DFT results

Ge2Sn6PO15 in Pmm2 by SCAN => largest local magnetic moment (spin contribution) 0.400 μB
Co3 Fe3 Ge2 Li1 Si2 in R3m by PET-OMat-S (machine-learned potential) => incompressibility 158 GPa
HgTe in I-4m2, (100) surface, 11.8 Å film by PBEsol => avg. NN distance rNN 2.995 Å, film thickness t from the outermost nuclear positions 9.212 Å, shortest interatomic distance 2.946 Å
Bi1 O2 Y2 in I4/mmm, v_O× defect, 25-atom cell, from the pure elements by SevenNet-0 (machine-learned potential) => formation energy E_f 5.62 eV
Hf1 N6 Nb1 Ti2 Zr2 in Pm, substitutional vanadium impurity at the zirconium site (site 1 of 2), 1 in 4 by r2SCAN (remark: doubtful: it includes the strain energy of another functional's geometry) => substitutional energy 1.38 eV
Bi1 Sb1 Se1 Te2 in R3m, nanosheet, 3 layers by PBE+D3(BJ) => energy of cleavage 0.45 J m⁻²
YF3 in P-3m1 by PBEsol => volume per atom 14.4 Å3/atom [measured: YF3 (Pnma): volume 11.95 Å³/atom (diffraction)]
In1 Li3 in Fm-3m by PBE => volume per atom 18.3 Å3/atom
cubic barium stannate, O_i× defect, 40-atom cell, from the pure elements by r²SCAN+rVV10 (remark: doubtful: it includes the strain energy of another functional's geometry) => formation energy E_f 1.52 eV
CaSb2, (010) film, about 9 Å thick by PBEsol (remark: doubtful) => D(E) averaged from about 0.2 eV below to about 0.2 eV above EF 0.490 states/eV per atom
In3AlP4 in P3m1, (11-20) surface, 6.1 Å film by RPBE => E_vac − E_CBM 4.02 eV
pyrite-type palladium diselenide, Bi_Se defect, 6.25% Bi by rVV10 => lattice constant a 6.371 Å, average of the 4 shortest interatomic distances from the doping site 2.763 Å, relative variation of the volume per atom 1.653 %
beta-Si3N4 in P63/m, (0001) surface, 7.3 Å film by PBE0@PBE => E_vac − E_CBM 3.05 eV [measured: Si3N4 (amorphous): electron affinity 2.1 eV]
orthorhombic germanium selenide by rev-vdW-DF2 => lattice constant a 11.00 Å, lattice constant b 3.891 Å, unit cell dimension c 4.381 Å, ρ 5.368 g/cm³, avg. NN distance rNN 2.589 Å, mean interlayer d-spacing 5.501 Å [measured: a = 10.84 Å (orthorhombic layered alpha phase, powder, Pnma setting, X-ray diffraction reference card, on the paper's own axes), density 5.56 g/cm³ (orthorhombic)]
Cr1 Mo2 N3 in P-6m2, v_Mo× defect, 24-atom cell, from the pure elements by LDA (remark: doubtful: it includes the strain energy of another functional's geometry) => formation energy E_f 1.05 eV
Au1 In1 Se1 Te1 in R3m by PBE => volume per atom 32.3 Å3/atom